Computed values

GeS2 in Fdd2, +0.8% uniaxial strain along [010]
functional: PET-OMAD-S (machine-learned potential)
atomic volume: 28 Å³/atom
expt.: unstrained GeS2 (Fdd2): volume 24.82 Å³/atom (diffraction)

Mg<sub>2</sub>CdTe<sub>3</sub> in Cmc2<sub>1</sub>
functional: r2SCAN+D3(BJ)-ATM
computed E<sub>g</sub>^dir: 2.529 eV

TiMo<sub>2</sub>NbC<sub>2</sub> in Pm
functional: DFT (PBEsol)
lowest optical phonon frequency at Γ (imaginary shown as negative): 169.5 cm-1
electron-phonon coupling constant λ: 0.326
electronic mean free path ℓ at 300 K: 7.549 nm

L12 TiCo<sub>3</sub> in Pm-3m, biaxially strained by +2.4% in the (110) plane
functional: DFT (PBEsol)
net spin moment: 0.7 Bohr magnetons per atom